PBEsol run on B1 OSr, +1% axial strain in the [001] direction finished: volume = 17.0 Å3/atom [measured: unstrained OSr (Fm-3m): volume = 17.18 Å³/atom (diffraction)]
PBE run on Nb2CN (P4/nmm), -2.4% uniaxial strain along [001], other dimensions held (remark: doubtful) finished: ΔE vs. the undeformed cell = 14.24 meV/atom
PBEsol run on AuNi2Sn (Cmcm) finished: electronic density of states near the Fermi level (within about 0.2 eV) = 0.531 states/eV per atom
PET-OMat-S (machine-learned potential) run on K2SbNbO6 (Pmm2), -3% biaxial strain in the (100) plane, other dimensions held finished: ΔE vs. the undeformed cell = 28.81 meV/atom, half-trace of the in-plane stress tensor (compression negative) = -12.93 GPa
SevenNet-0 (machine-learned potential) run on NbO4Y (P-4m2), at a pressure of 15 GPa (remark: doubtful) finished: volume = 10.8 Å3/atom [measured: NbO4Y (C2/c) at ambient pressure: volume = 12.22 Å³/atom (diffraction)]
MACE-MPA-0 (machine-learned potential) run on L12 FePt3 (Pm-3m) (remark: not the ground state) finished: volume = 15.0 Å3/atom [measured: volume = 14.42 Å³/atom (diffraction)]
MACE-MPA-0 (machine-learned potential) run on Hf3PtSi4 (Pm) finished: lowest zone-centre optic mode frequency (negative when imaginary) = 45.87 cm⁻¹
PET-OMAD-S (machine-learned potential) run on Al2B4N5P (P-3m1) (remark: doubtful: it includes the strain energy of another functional's geometry) finished: formation energy = -0.32 eV atom⁻¹
TPSS run on InScO3 (R32) (remark: doubtful) finished: hole conductivity effective mass (directional harmonic mean) = 1.436 mₑ
optB88-vdW run on Al3As3In2P2 (R3m) finished: volume = 24.8 Å3/atom
mBJ run on O8Si2VY (I-4m2), with the lattice vectors of InSi2VO8 finished: theoretical band gap = 1.60 eV
PBE+U run on CoO8RbS2 (C2/m) finished: lattice parameter a = 8.793 angstrom, unit-cell parameter b = 5.160 angstrom, unit-cell parameter c = 8.393 angstrom, β (conventional cell) = 90.50 degrees
PBE run on AlNbO6Pb2 (P4/mmm), (001) plane strained biaxially by +2%, remaining dimensions unchanged (remark: without LO-TO splitting) finished: ω_max(Γ) = 672 cm⁻¹
GFN1-xTB (tight binding) run on zincblende AlP (F-43m), -2.4% biaxial strain parallel to (110) finished: ΔE vs. the undeformed cell = 11.31 meV/atom, half-trace of the in-plane stress tensor (compression negative) = -3.584 GPa
r²SCAN+rVV10 run on NbS2Se2W, ultrathin sheet, biaxial strain ε∥ = +0.75% finished: electron work function = 5.84 eV
PBEsol run on In2GaAlO6 (P-6m2), +1% uniaxial strain along [0001] finished: theoretical Eg (direct) = 1.777 eV
r2SCAN run on Cd2Cr3O8 (P-1) finished: magnetic moment per atom = 0.00 μB per atom
RPBE run on GaAlO3 (Cm) finished: theoretical Eg (direct) = 3.505 eV [measured: GaAlO3 (alloy, R-3c): band gap = 6.45 eV (film, XPS energy-loss onset)]
revPBE run on MoSi8Ta2W (Cmm2), -3% biaxial strain parallel to (100) finished: theoretical band gap = 0.00 eV
r2SCAN run on CoCu3 (P4/mmm) finished: electronic density of states near the Fermi level (within about 0.2 eV) = 0.476 states/eV per atom, average Fermi velocity = 4.781 10⁵ m/s, spin polarisation in the vicinity of the Fermi level = -44.20 %, max. atomic spin moment ms = 1.871 Bohr magnetons
SevenNet-l3i5 (machine-learned potential) run on CdO3Sn (C2/m) (remark: without LO-TO splitting) finished: ω_max(Γ) = 652 cm⁻¹
LDA run on rutile O2Sn, -1% biaxial strain parallel to (110) (remark: without LO-TO splitting) finished: ω_max(Γ) = 768 cm⁻¹ [measured: unstrained O2Sn (rutile (cassiterite), P42/mnm): highest zone-centre phonon = 773 cm⁻¹ (Raman)]
CHGNet 0.3.0 (machine-learned potential) run on Co3Pt2Ni3 (P-4m2), -2% biaxial strain in the (001) plane finished: ΔE vs. the undeformed cell = 4.153 meV/atom, half-trace of the in-plane stress tensor (compression negative) = -2.770 GPa
PBE run on MnNiPt (P3m1) (remark: not the ground state) finished: magnetic moment per atom = 1.42 μB per atom
RPBE run on InN5Sc2Y2 (R3m) finished: hole conductivity effective mass (directional harmonic mean) = 0.433 mₑ
SevenNet-0 (machine-learned potential) run on Ga3LuO6 (Cm), +1.2% biaxial strain parallel to (010) finished: volume = 12.3 Å3/atom
GFN1-xTB (tight binding) run on In2Ga5AlP8 (P3m1), +3% uniaxial strain along [1-100] finished: volume = 23.4 Å3/atom
r²SCAN+rVV10 run on CdF2H2Hg (Cmmm) finished: electronic density of states near the Fermi level (within about 0.2 eV) = 0.162 states/eV per atom
PBEsol run on rocksalt PbTe (Fm-3m), +1.2% axial strain in the [001] direction finished: ΔE vs. the undeformed cell = 1.788 meV/atom, uniaxial stress (tension positive) = 1.417 GPa
PBE run on HfMn6Sn6 (P6/mmm), spins alternating (0001) planes finished: lattice parameter a = 5.415 angstrom, unit-cell parameter c = 8.951 angstrom, D_calc = 8.917 g/cm3, average nearest-neighbor distance ⟨dNN⟩ = 2.746 angstrom [measured: HfMn6Sn6 (P6/mmm): a = 5.449, c = 8.977 Å (300 K, neutron powder diffraction)]
PET-OMAD-S (machine-learned potential) run on Ge4HfTaZr2 (Pmmm), -1% biaxial strain parallel to (010) finished: ΔE vs. the undeformed cell = 3.923 meV/atom, half-trace of the in-plane stress tensor (compression negative) = -3.584 GPa
LDA run on Na3Nb2O9Ta (Amm2) finished: me* = 0.42 mₑ